DFT results

crystal; symmetry; case; functional; remark; result; expt.
ordered W0.5Mo0.5O3; Pmn2_1; +1% (010) biaxial strain; r2SCAN+rVV10; -; "a-axis length 3.758 angstrom; unit cell dimension b 13.58 angstrom; c lattice constant 3.871 angstrom; D_calc 6.319 g cm⁻³; mean nearest-neighbour (NN) spacing 1.778 angstrom; shortest O–X distance (X in the first shell) 1.674 angstrom"; -
Fe3CoPt4; C2/m; -0.5% uniaxial strain along [001]; DFT-PBE; -; "a-axis length 9.280 angstrom; unit cell dimension b 5.447 angstrom; c lattice constant 4.616 angstrom; D_calc 15.07 g cm⁻³; mean nearest-neighbour (NN) spacing 2.669 angstrom; shortest Pt–X distance (X in the first shell) 2.662 angstrom"; -
CrCsP2Se7; C2; -; DFT-PBEsol; -; electron effective mass 0.33 m_e; -
HgIn2Te4; Fmm2; -; DFT (LDA); -; energy relative to the I-4 ordering 0.428 meV per atom; -
monoclinic lanthanum orthotantalate; -; -; r2SCAN+rVV10; doubtful: it includes the strain energy of another functional's geometry; heat of formation -3.61 eV atom⁻¹; -
Ni2GeSi; P21/m; +2.4% uniaxial strain along [100], other dimensions held; DFT-PBEsol; -; "mean nearest-neighbour (NN) spacing 2.308 angstrom; shortest Ge–X distance (X in the first shell) 2.343 angstrom; longest Ge bond length in the first coordination shell 2.815 angstrom"; -
Bi3O9TaV; P2_1; -; PBE+U; -; calculated E_CBM − E_VBM over the mesh k-points only (may exceed the true Eg, taken as 0 if below 0.1 eV) 1.74 eV; -
ordered Mg0.75Hg0.25F2; Pmmm; -; GLLB-SC; -; electron effective mass 0.97 m_e; -
MgSnO2; P4mm; -; PBEsol+D3; -; electron effective mass 0.58 m_e; -
Ge2Ni3PdSi2; Pm; -; TPSS; doubtful: it includes the strain energy of another functional's geometry; heat of formation -0.40 eV atom⁻¹; -
F14Hf2Li2Mn; C2/m; -; PBE+U; -; net magnetization 0.16 Bohr magnetons per atom; -
Heusler ZrCu2Al; Fm-3m; -; DFT (LDA); -; "density of states within about 0.2 eV of the Fermi energy 0.323 states/eV per atom; mean Fermi velocity ⟨vF⟩ 7.021 10⁵ m/s"; -
F2HfO2Pb; R3m; -; SevenNet-l3i5 (machine-learned potential); -; B0 98 GPa; -
ordered In0.8Ga0.2Sb; Imm2; -; DFT-PBEsol; -; "a-axis length 4.567 angstrom; unit cell dimension b 22.77 angstrom; c lattice constant 6.421 angstrom; D_calc 5.659 g cm⁻³; mean nearest-neighbour (NN) spacing 2.755 angstrom; shortest Ga–X distance (X in the first shell) 2.656 angstrom"; -
CaGa2O6Zr; R32; -; PBE0@PBE; -; calculated minimum direct band gap 6.105 eV; -
tungsten(IV) telluride; Pa-3; -; rVV10; -; "density of states within about 0.4 eV of the Fermi energy 1.348 states/eV per atom; ΔE relative to 2H 443.0 meV per atom"; -
ordered CdS0.5Se0.5; P3m1; -; PET-OMAD-S (machine-learned potential); without LO-TO splitting; highest-frequency Γ mode without LO–TO splitting 260 cm^-1; -
CPTi4; I-4m2; -; DFT-PBEsol; -; cell volume per atom 15.3 Å³ per atom; -
AlAg; P4/mmm; -; DFT-PBEsol; -; cell volume per atom 16.3 Å³ per atom; AlAg (R-3m): volume = 17.18 Å³/atom (diffraction)
Pb4S5Sb2Te2; R-3m; -; DFT (LDA); -; cell volume per atom 26.4 Å³ per atom; -
Pt3GeSi; Cmcm; -3% biaxial strain in the (001) plane; MACE-MPA-0 (machine-learned potential); -; "strain energy per atom 18.68 meV per atom; half-trace of the in-plane stress tensor (compression negative) -5.999 GPa"; -
ordered Cd0.5Hg0.5Se; P-4m2; -; MACE-MPA-0 (machine-learned potential); -; elastic Debye temperature θD 151.9 K; -
In2NP; P-6m2; -; SCAN; doubtful; density of states within about 0.2 eV of the Fermi energy 0.140 states/eV per atom; -
BeInN; P2_1/c; -; DFT-PBEsol; -; "density of states within about 0.4 eV of the Fermi energy 0.090 states/eV per atom; G_Hill 51.24 GPa; isotropic Young's modulus in the Voigt–Reuss–Hill (VRH) scheme 127.1 GPa; νH 0.240; longitudinal acoustic velocity (polycrystalline average) 5.084 km/s; vt (polycrystal) 2.972 km/s"; -
cubic indium mononitride; -; -; DFT (r2SCAN); -; cell volume per atom 15.7 Å³ per atom; InN (P63mc): volume = 15.39 Å³/atom (diffraction)
ordered Sn0.25Si0.25Ge0.5; P2; -; DFT (LDA); -; cell volume per atom 19.3 Å³ per atom; -
Al4Mn2NiZn; Pmmm; -; WC; -; net magnetization 0.56 Bohr magnetons per atom; -
N3VW2; Amm2; strained +2.25% in shear between [010] and [100]; DFT (r2SCAN); -; "density of states within about 0.2 eV of the Fermi energy 0.495 states/eV per atom; strain energy per atom 2.811 meV per atom; σ_shear 4.059 GPa"; -
Au2AgPd; P-6m2; -; DFT (LDA); -; "density of states within about 0.2 eV of the Fermi energy 0.400 states/eV per atom; mean Fermi velocity ⟨vF⟩ 8.113 10⁵ m/s"; -
fluorite-type CoSi2; Fm-3m; -; WC; -; cell volume per atom 12.6 Å³ per atom; volume = 12.87 Å³/atom (diffraction)
Cu2Sb-type MnAlGe; P4/nmm; -1% uniaxial strain along [001]; DFT-PBEsol; -; net magnetization 0.57 Bohr magnetons per atom; unstrained MnAlGe (Cu2Sb type, P4/nmm): saturation moment per atom = 0.567 μB
BiSbSeTe2; Cm; +1.5% (001) biaxial strain; HSE06@PBE; -; calculated minimum direct band gap 0.603 eV; -